Calculated properties

PbPtSeTe in R3m
functional: PET-OMAD-S (machine-learned potential)
B0: 62 GPa

Ga4AsN3 in P-43m
functional: PBEsol
B0: 136 GPa

Ti3InN in Pm-3m, cubic
functional: PBEsol
B0: 167 GPa

zinc-blende CdS in F-43m, +2.25% biaxial strain in the (110) plane
functional: PBEsol
B0: 55 GPa
lab value: unstrained CdS (P63mc): bulk modulus 64.3 GPa

Al3AsSb2 in P3m1, trigonal
functional: PET-OMAD-S (machine-learned potential)
B0: 54 GPa

C15 ScAl2 in Fd-3m, cubic
functional: PBEsol
B0: 93 GPa

BeZnSeTe in P3m1, trigonal
functional: PET-OMat-S+D3(BJ) (machine-learned potential)
B0: 62 GPa

YMgGe in P6_3/mmc, hexagonal
functional: PET-OMat-S (machine-learned potential)
B0: 62 GPa

KCuP in P6_3/mmc, hexagonal
functional: PET-OMAD-S (machine-learned potential)
B0: 45 GPa

MgZn3Se4 in I-42m, tetragonal
functional: PBEsol
B0: 60 GPa

face-centered cubic Ir
functional: PBE
B0: 351 GPa
lab value: bulk modulus 355 GPa (fcc)

NaCl-type NaI
functional: PBE
B0: 15 GPa
lab value: bulk modulus 16.1 GPa (295 K, average of room-temperature measurements in Landolt-Börnstein)

HfTi2N3 in I4/mmm, tetragonal
functional: PET-OMAD-S (machine-learned potential)
B0: 249 GPa

rock-salt CsF, external pressure of 1 GPa
functional: PBEsol
B0: 31 GPa
lab value: CsF (Fm-3m) at ambient pressure: bulk modulus 25 GPa (295 K, average of room-temperature measurements in Landolt-Börnstein)

cubic Na2S
functional: PBEsol
B0: 30 GPa
lab value: bulk modulus 49.4 GPa (antifluorite)

TiAl2 in Cmmm, orthorhombic
functional: PBEsol
B0: 115 GPa